Band gap: calculated and measured

SrBiO2Cl (Cmcm): calculated: DFT-LDA 3.23 eV; DFT (PBEsol) 3.30 eV; DFT (r2SCAN) 3.87 eV; hybrid DFT (HSE06) 4.51 eV; DFT (PBE) 3.46 eV | expt.: 3.5 eV (powder)
KAg2PS4 (I-42m): calculated: PBE0 2.81 eV; DFT (r2SCAN) 1.60 eV; DFT (PBEsol) 1.17 eV; DFT-LDA 1.06 eV; GW (G0W0@r2SCAN) 2.49 eV | expt.: 2.92 eV (optical gap, at an unstated temperature, from a Tauc plot)
Nb4CoSi (P4/mcc): calculated: DFT (PBEsol) 0.00 eV; AM05 0.00 eV; DFT (r2SCAN) 0.00 eV; DFT (PBE) 0.00 eV; DFT-LDA 0.00 eV | expt.: 0 eV (a metal, no gap)
Heusler Pd2HfAl: calculated: hybrid DFT (HSE06) 0.00 eV; rSCAN 0.00 eV; DFT (PBEsol) 0.00 eV; DFT-LDA 0.00 eV; DFT (PBE) 0.00 eV | expt.: 0 eV (L2_1, a metal, no gap)